PBEsol predicts that a sheet of Sc2As2SeS3Te2 (on the lattice of Sc2Sb2SeS3Te2) has a calculated band gap of 1.15 eV.
RPBE+D3 gives monoclinic Zn2CdMgS4 (Pm) (on the lattice of MgCdZn2Se4) a calculated band gap of 1.63 eV.
BLYP+D3(BJ) gives Ga2Al3P5 (I-4m2) a calculated band gap of 1.81 eV.
RPBE predicts that monoclinic ordered Sn0.5Si2.5C (Cm) (+3% biaxial strain in the (001) plane) has a calculated band gap of 0.00 eV.
PBEsol gives tetragonal Nb4CN2 (I4/mmm) (+1.5% biaxial strain in the (001) plane) a calculated band gap of 0.00 eV.
PBEsol+D3(BJ) gives GaN (-0.5% biaxial strain in the (0001) plane) a calculated band gap of 1.98 eV. Experimentally, unstrained GaN (wurtzite, P63mc) has a band gap of 3.39 eV (298 K).
GW (G₀W₀@LDA) predicts that hexagonal ordered W0.5Mo0.5Se2 (P-6m2) (+2% biaxial strain in the (0001) plane) has a calculated band gap of 1.01 eV. Experimentally, W0.5Mo0.5Se2 (monolayer, P63/mmc) has an optical gap of 1.65 eV (monolayer, 12 K, photoluminescence).
HSE06@PBE gives orthorhombic H2TeO4 (P212121) a calculated band gap of 3.47 eV.
PBEsol predicts that tetragonal TiSiO4 (I41md) has a calculated band gap of 1.50 eV.
rev-vdW-DF2 gives Bi2SbGaTe6 (Cm) (+0.75% biaxial strain in the (100) plane) a calculated band gap of 0.00 eV.
HSE06 predicts that LaAs2FeO6 (R3m) has a calculated band gap of 3.35 eV.
PBEsol predicts that 33R-SiC (+1.6% uniaxial strain along [0001]) has a calculated band gap of 1.81 eV. As measured, unstrained SiC (33R, R3m) has a band gap of 3.0 eV.
optB88-vdW predicts that trigonal ZnPbSe2 (P3m1) (on the lattice of PbZnS2) (remark: doubtful: the gap is so narrow that the bands may be crossed or inverted) has a calculated band gap of 0.12 eV.
r2SCAN predicts that In2Ga5P7 (R3m) (+1.5% uniaxial strain along [1-100]) has a calculated band gap of 1.26 eV.
PBEsol predicts that monoclinic ZnCd3S3Se (Pm) (+0.75% uniaxial strain along [010]) has a calculated band gap of 1.11 eV.
PBE gives cubic ordered AlSb0.75P0.25 (P-43m) (P-43m order) a calculated band gap of 0.86 eV.
HSEsol predicts that jacutingaite (HgPt2Se3) has a calculated band gap of 0.00 eV.
PBE gives hexagonal Zr3O (P6322) (+1% biaxial strain in the (10-10) plane) a calculated band gap of 0.00 eV.
GLLB-SC predicts that InAl3Sb4 (Amm2) has a calculated band gap of 1.32 eV.
r2SCAN gives Mn2HfSnO6 (R3) a calculated band gap of 1.88 eV.
HSE06@PBE predicts that TlBiCl4 (Cmmm) has a calculated band gap of 2.37 eV.
HSE06@PBE predicts that trigonal SnSi5C6 (P3m1) (+1% uniaxial strain along [0001]) has a calculated band gap of 1.75 eV.
HSE06@PBE predicts that monoclinic SnGeSeTe (Pm) has a calculated band gap of 0.87 eV.
PBE+D3(BJ) gives CdZnSe2 (R3m) (-1% biaxial strain in the (0001) plane) a calculated band gap of 0.70 eV. In experiments on unstrained CdZnSe2 (alloy, F-43m), the band gap is 2.1 eV (experimental value quoted from Adachi's 2009 compilation).
GW (G₀W₀@PBEsol) gives tetragonal ordered Sc0.5Ga0.5N (P-4m2) (+4.5% uniaxial strain along [100], other dimensions held) a calculated band gap of 2.60 eV.
PBE predicts that GaAl4As5 (Imm2) (+0.5% uniaxial strain along [001]) has a calculated band gap of 1.34 eV.
r2SCAN+rVV10 predicts that rhombohedral GaPt8Lu2Sb (R3m) has a calculated band gap of 0.00 eV.
PBEsol predicts that rhombohedral TlSbTe2 (R-3m) (remark: doubtful: the gap is so narrow that the bands may be crossed or inverted) has a calculated band gap of 0.11 eV.
PBE0@PBE gives trigonal Al3As2Sb (P3m1) (-4.5% biaxial strain in the (11-20) plane, other dimensions held) a calculated band gap of 1.49 eV.
PBE+D3(BJ) gives Bi2TeSe (P3m1) (-4.5% uniaxial strain along [1-100], other dimensions held) a calculated band gap of 0.00 eV.
HSE03 gives orthorhombic TiHfSrBaO6 (Pmmm) (+2% biaxial strain in the (100) plane) a calculated band gap of 3.55 eV.
rSCAN predicts that a sheet of NbS2Cl2 has a calculated band gap of 1.94 eV.